Simulation summary

Formula & Space group & Method & Result & measured \\
\hline
K & Im-3m & PBEsol & stiffness matrix element C44 2.84 GPa; Poisson's ratio νH in the Hill approximation 0.346 & C44 = 1.88 GPa (single crystal), Poisson's ratio = 0.35 (bcc, 298 K, annealed) \\
RuIrAgCu & P3m1 & PET-MAD-S 1.6 (machine-learned potential) & stiffness matrix element C44 52.45 GPa; Poisson's ratio νH in the Hill approximation 0.296; vL (polycrystal) 4.705 km/s; S-wave velocity of the polycrystalline material 2.533 km/s; θD from the mean sound velocity 347.3 K & - \\